Simulation summary

At the rMS-RPBEl level, rock-salt CrN (Fm-3m) (remark: not the ground state) shows an electronic density of states near the Fermi level (within about 0.2 eV) of 0.538 states/eV per atom, a Fermi velocity averaged over the Fermi surface of 2.312 10⁵ m/s, a degree of spin polarisation around EF of 81.51 % and a highest spin moment of any atom of 2.821 μ_B. In the lab, it shows an ordered moment of 2.4 μB (for Cr, in the orthorhombic phase below the Néel point, by neutron diffraction).
At the mBEEF level, the (100) surface of Ni2CuAl (I4/mmm) (9.3 Å film) shows an electronic density of states near the Fermi level (within about 0.2 eV) of 0.417 states/eV per atom.
At the GGA-PBEsol level, a Eu5Pd2(001) slab (No. 15) (7.6 Å thin film) shows an electronic density of states near the Fermi level (within about 0.2 eV) of 2.570 states/eV per atom, a degree of spin polarisation around EF of 74.82 % and a highest spin moment of any atom of 6.923 μ_B.
According to r²SCAN+SOC, LaIr2PdAl4 (No. 166) has an electronic density of states near the Fermi level (within about 0.2 eV) of 0.365 states/eV per atom.
According to WC, a Ni3AuBi8(0001) slab (No. 148) (11.2 Å thin film) (remark: doubtful: the cells may differ in a second way, such as a distortion that only some of them made, so their differences needn't come from the stated change) has an electronic density of states near the Fermi level (within about 0.2 eV) of 0.669 states/eV per atom.
According to HSE06, a (010) slab of AuSn4 (≈12-Å-thick layer) (remark: doubtful) has an electronic density of states near the Fermi level (within about 0.2 eV) of 0.422 states/eV per atom.
At the GGA-PBEsol level, a Hf6MnZn5(001) slab (No. 71) (13.7 Å thin film) shows an electronic density of states near the Fermi level (within about 0.2 eV) of 0.741 states/eV per atom.
At the GGA-PBEsol level, an In4Sn(101) slab (No. 125) (9.2 Å thin film) shows an electronic density of states near the Fermi level (within about 0.2 eV) of 0.431 states/eV per atom.
According to LDA, the (100) surface of Cu5Al2Si (I4/mmm) (3.8 Å film) has an electronic density of states near the Fermi level (within about 0.2 eV) of 0.460 states/eV per atom.
At the GGA-PBEsol level, an YbPb(110) slab (No. 123) (12.5 Å thin film) (remark: doubtful) shows an electronic density of states near the Fermi level (within about 0.2 eV) of 2.124 states/eV per atom.
According to r²SCAN, a La2CuSi2(010) slab (No. 12) (6.3 Å thin film) has an electronic density of states near the Fermi level (within about 0.2 eV) of 0.711 states/eV per atom.
According to r²SCAN, a (100) slab of YNiSiN (slab thickness of about 7 Å, indexed in the ordered cell, Ni atoms nearest the surface replaced with Fe) has an electronic density of states near the Fermi level (within about 0.2 eV) of 0.306 states/eV per atom, a degree of spin polarisation around EF of 37.61 % and a highest spin moment of any atom of 2.435 μ_B.